compound & symmetry & case & lab value & functional & result \\
\hline
La4Cu3O4S4 & I-42m & (112) surface & - & r2SCAN & surface energy per unit area 0.81 J m-2 \\
Er2Cu9Ti12O36 & P-3 & - & - & r2SCAN+U & E_f -2.60 eV atom⁻¹ \\
ilmenite sodium niobate & - & - & NaNbO3 (Pbcm): band gap 3.78 eV (295 K, spectroscopic ellipsometry) & optB86b-vdW & theoretical band-gap energy 4.08 eV \\
Ba2Pd & Pnma & - & - & r2SCAN+rVV10 & density ρ 5.78 g/cm3; energy above the convex hull of competing phases 54 meV/atom; atomization energy per atom 3.33 eV atom⁻¹; DOS at E_F 0.80 per eV per atom \\
Sc3IrC4 & C2/m & - & - & Meep, on r2SCAN & wire-grid polarizer extinction ratio at 365 nm 28.3 dB; wire-grid transmission for the passed polarisation at 365 nm 65 % \\
TaVC2 & R-3m & - & - & r2SCAN & E_f -0.58 eV atom⁻¹ \\
Au2ThF8 & P-1 & - & - & r2SCAN+rVV10 & lattice thermal conductivity along the a axis at room temperature from the Boltzmann transport equation with r2SCAN 2.20 W m-1 K-1; lattice thermal conductivity along the b axis at room temperature (BTE, r2SCAN) 1.48 W m-1 K-1; lattice thermal conductivity along the c axis at room temperature (BTE, r2SCAN) 2.65 W m-1 K-1; phonon MFP at 50% of cumulative κ_L at room temperature from the Boltzmann transport equation with r2SCAN 13.7 nm; isotopically pure average lattice thermal conductivity at room temperature (r2SCAN, BTE) 2.53 W m-1 K-1; 4-phonon to total scattering rate ratio for heat-carrying modes (phonon BTE, r2SCAN, 300 K) 11.9 % \\
Ru3Al2Si & Immm & - & - & r2SCAN & cell volume per atom 12.8 Å3/atom \\
Sc5TaC4 & C2/m & - & - & r2SCAN & E_p,mid/E_p,max of the three principal plasma energies 0.90; total solar absorptance of a smooth, flat surface 53 %; daylight transmittance at a film thickness of 10 nm 38 %; localised surface plasmon Q factor (−ε_1/ε_2) for 633 nm light 0.08; reflectance (633 nm) 50 %; polarization-dependent reflectance difference (633 nm) 6 points \\
Ti3CSe & Cmcm & - & - & phonons alone in r2SCAN, at 300 K & electronic mean free path ℓ at room temperature from r²SCAN, with any spin–orbit coupling correction included 4.5 nm; electron-phonon resistivity ρ_e-ph at room temperature 62.12 μΩ-cm \\
orthorhombic GeS2 & Fdd2 & (110) surface & - & r2SCAN+rVV10 & surface energy per unit area 0.41 J m-2 \\
Zn2Sc2O5 & R3m & - & - & HSE06 & cell volume per atom 12.2 Å3/atom \\